- orthorhombic MnCrAs2 (space group Pmn2_1, no. 31): MACE-MPA-0 (machine-learned potential) (remark: without LO-TO splitting) highest zone-center phonon 251 cm⁻¹
- monoclinic Pb2Ir (space group C2/m, no. 12): r²SCAN density of states within about 0.2 eV of the Fermi level 0.499 states/eV per atom
- Ti4Ru2NiAl9 (space group P4mm), +3% uniaxial strain along [001]: HISS volume 14.7 Å³ per atom
- Heusler Co2MnGe, +1.6% biaxial strain parallel to (001): BLYP density of states within about 0.2 eV of the Fermi level 0.378 states/eV per atom, mean Fermi velocity 4.654 10⁵ m/s, spin polarisation near the Fermi level 76.71 %, largest spin moment on one atom 3.058 μB, energy relative to the unstrained cell 3.774 meV/atom, mean in-plane stress, positive in tension 2.990 GPa; vs measured: unstrained Co2MnGe (Fm-3m): ordered moment 3.25 μB (for Mn, XMCD)
- MnCrB4 (space group P6/mmm): PBEsol density of states within about 0.4 eV of the Fermi level 0.560 states/eV per atom, spin polarisation near the Fermi level 28.81 %, largest spin moment on one atom 1.702 μB
- monoclinic VMnSe3 (space group P2_1/m, no. 11), +0.75% biaxial strain parallel to (001): r²SCAN largest spin moment on one atom 3.817 μB
- CaRuCoO6 (space group P-31m), on the lattice of SrRuCoO6: HSE06 largest spin moment on one atom 1.276 μB
- monoclinic Mg5PbSe6 (space group C2/m, no. 12): M06-SX calculated smallest direct gap 3.494 eV
- cubic aluminum monotelluride (AlTe) (space group Fm-3m, no. 225), fixed InTe cell: BEEF-vdW density of states within about 0.2 eV of the Fermi level 0.610 states/eV per atom, mean Fermi velocity 7.427 10⁵ m/s
- rhombohedral zinc silicon nitride (ZnSiN2) (space group R-3m, no. 166), fixed ZnCN2 cell: HSE06 density of states within about 0.2 eV of the Fermi level 0.074 states/eV per atom
- orthorhombic Sr4SeTe3 (space group Cmmm, no. 65): PET-MAD-S 1.6 (machine-learned potential) volume 35.7 Å³ per atom
- Co2Pt2Cu3 (space group I4mm): PBEsol+DMFT calculated band gap 0.00 eV